First-principles data

crystal & symmetry & system & experimental value & functional & remark & result \\
\hline
GaLiTe$_{2}$ & R3m, #160 & - & GaLiTe2 (I-42d): highest zone-centre phonon = 340 cm⁻¹ (Raman and infrared spectra) & rev-vdW-DF2 & without LO-TO splitting & top zone-centre optical mode 391 1/cm \\
AlGa$_{2}$LuO$_{6}$ & R3, #146 & - & - & MACE-MPA-0+D3(BJ) (machine-learned potential) & - & lowest optical-branch frequency at the BZ center (negative for an imaginary mode) 142.3 1/cm \\
Y2CrCoO6 & P-6m2 & - & - & PBE & - & average DOS within approximately ±0.2 eV of the Fermi level 0.621 states/eV per atom; spin polarization around the Fermi energy -4.64 %; maximum spin magnetic moment on a single atom 2.708 Bohr magnetons \\
InAlPAs & Pmm2 & -4.5% biaxial strain in the (001) plane, other dimensions held & - & PBEsol & - & mean nearest-neighbour (NN) spacing 2.376 Å; minimum distance from P to its nearest neighbors 2.324 Å; first-shell P bond distance (max.) 2.470 Å \\
TiIr3O8 & C2/m & - & - & LAK & - & average DOS within approximately ±0.4 eV of the Fermi level 0.403 states/eV per atom \\
SnHfPb$_{2}$O$_{6}$ & Pmm2, #25 & - & - & CHGNet 0.3.0 (machine-learned potential) & - & cell volume per atom 14.4 Å³/atom \\
Co$_{8}$WTaTi$_{2}$ & R3m, #160 & - & - & PBE & - & formation energy per atom -0.19 eV atom⁻¹ \\
MgZnO2 & P3m1 & - & Mg0.5Zn0.5O (alloy): band gap = 4.5 eV (film) & GLLB-SC & - & computed E$_{gap}$ 3.87 eV \\
Ga$_{3}$In$_{4}$As$_{7}$ & R3m, #160 & R3m ordered phase, 43% dissimilar pairs & - & PBE & - & energy relative to the R3m ordering with 29% unlike pairs 0.280 meV/atom \\
Pt$_{3}$MnO$_{8}$ & C2/m, #12 & -0.75% equibiaxial strain in (001) & - & PBE & - & first-shell Pt bond distance (max.) 2.034 Å; ε$_{⊥}$ (normal to the (001) plane) 0.909 % \\
Te$_{2}$MoO$_{9}$ & Cmmm, #65 & - & - & SCAN & doubtful & directional harmonic mean hole mass ⟨1/m$_{h}$*⟩⁻¹ 1.568 m_0 \\
ZrCo6Ge3Si3 & P-6m2 & - & - & r²SCAN & - & average DOS within approximately ±0.4 eV of the Fermi level 0.552 states/eV per atom \\
Sn$_{4}$GeS$_{3}$Te$_{2}$ & R3m, #160 & -0.5% equibiaxial strain in (0001) & - & PET-OMAD-S (machine-learned potential) & - & cell volume per atom 25.2 Å³/atom \\
Pt$_{2}$PdCoGe$_{2}$Si$_{2}$ & I4mm, #107 & +1.5% biaxial strain parallel to (001), zero out-of-plane strain & - & LAK & - & average DOS within approximately ±0.2 eV of the Fermi level 0.194 states/eV per atom \\
MoGeSi & Cmcm, #63 & +2% equibiaxial strain in (010) & - & PET-MAD-S 1.6 (machine-learned potential) & - & cell volume per atom 14.6 Å³/atom \\
WPI & P-6m2, #187 & - & - & rev-vdW-DF2 & - & formation energy per atom 0.22 eV atom⁻¹ \\
InCo$_{6}$Y$_{12}$ & Im-3, #204 & - & - & PBE & - & cell volume per atom 23.9 Å³/atom \\
cubic ZrSrO$_{3}$ & Pm-3m, #221 & P = 3 GPa & ZrSrO3 (Pnma) at ambient pressure: volume = 13.79 Å³/atom (diffraction) & PBEsol & - & cell volume per atom 14.1 Å³/atom \\
Pt2HgSe3 & P-3m1 & - & - & PBE & doubtful: it includes the strain energy of another functional's geometry & formation energy per atom -0.25 eV atom⁻¹ \\
C14 Fe$_{2}$Sc & - & - & a = 4.974, c = 8.135 Å (300 K, powder XRD) & PBEsol & - & lattice constant a 4.824 Å; unit-cell edge length c 7.921 Å; calculated density 6.519 g cm⁻³; mean nearest-neighbour (NN) spacing 2.543 Å; minimum distance from Fe to its nearest neighbors 2.392 Å; first-shell Fe bond distance (max.) 2.432 Å \\
CsRb3Co2O4 & P-1 & - & - & PBE+U & - & lattice constant a 6.877 Å; b-axis length 7.152 Å; unit-cell edge length c 11.21 Å \\
Ni$_{3}$Co$_{3}$MoTa & Pm, #6 & - & - & PET-OMat-S (machine-learned potential) & - & cell volume per atom 11.9 Å³/atom \\
AgLiH$_{3}$ & R3c, #161 & - & - & PBEsol & doubtful: it includes the strain energy of another functional's geometry & formation energy per atom -0.01 eV atom⁻¹ \\
PbBr$_{2}$ & P4$_{2}$/mnm, #136 & - & PbBr2 (Pnma): volume = 30.34 Å³/atom (diffraction) & LAK & - & cell volume per atom 40.2 Å³/atom \\